* Zr2Se [P63/mmc], +1.5% biaxial strain in the (11-20) plane: GFN1-xTB (tight binding) (remark: doubtful: it relaxed to a cell whose proportions differ from the given one's by over 8%) volume per atom 27.4 Å^3/atom [experiment: unstrained Zr2Se (Pnnm): volume 19.91 Å³/atom (diffraction)]